DFT results

r2SCAN meta-GGA run on Al4AgLaGe2 (10-10) in R-3m, slab thickness = 6.1 Å (remark: doubtful: it includes the strain energy of another functional's geometry) finished: surface energy = 1.2 J/m2
MACE-MPA-0 (machine-learned potential) run on Mn2YbGe2 in I4/mmm, neutral missing ytterbium atom, relative to the pure elements, supercell of 25 atoms finished: defect formation enthalpy ΔHf = 3.4 eV
r2SCAN meta-GGA run on Ga5In2Sb7 in P1, tin incorporated on the antimony sublattice (site 5 of 7), 1/14 substitution finished: lattice parameter along the a axis = 4.384 Å, cell parameter along the b axis = 7.652 Å, unit cell dimension c = 13.37 Å, average of the 4 shortest interatomic distances from the doping site = 2.641 Å, relative change in volume per atom = -0.071 %
GGA-PBEsol run on Zr3Se2 (100) in I4/mmm, slab thickness = 3.7 Å finished: surface energy = 1.8 J/m2
PET-MAD-S 1.6 (machine-learned potential) run on MoTaTi4Zr2Ge4 in I4mm finished: bulk modulus B = 134 GPa
BEEF-vdW run on U2Rh2In in P4/mbm, (100) surface, 11.3 Å film finished: density of states within about 0.2 eV of the Fermi energy = 1.974 states/eV per atom, spin polarization P close to the Fermi level = 63.80 %, maximum site-projected spin moment = 2.519 Bohr magnetons
MACE-MPA-0 (machine-learned potential) run on IrLaSb in P-62m finished: bulk modulus B = 100 GPa
HSE06 hybrid DFT run on SnNiCoZr in F-43m (remark: doubtful: it includes the strain energy of another functional's geometry) finished: formation enthalpy = -0.3 eV atom⁻¹
PBEsol+SOC run on Mg2LaPd in Cmcm, Pb substituting for Mg, 1 in 12 finished: density of states within about 0.4 eV of the Fermi energy = 0.562 states/eV per atom
r2SCAN meta-GGA run on ScSb in P63/mmc finished: formation enthalpy = -1.1 eV atom⁻¹ [experimental value: ScSb (Fm-3m): formation enthalpy -224 kJ/mol (298 K, direct synthesis calorimetry)]
GGA-PBEsol run on SrAu2Al2 in I4/mmm finished: V/N = 21 Å³ per atom
GGA-PBEsol run on AlGa6Y in P4/mmm, neutral carbon interstitial defect, periodic cell with 64 atoms finished: density of states within about 0.4 eV of the Fermi energy = 0.385 states/eV per atom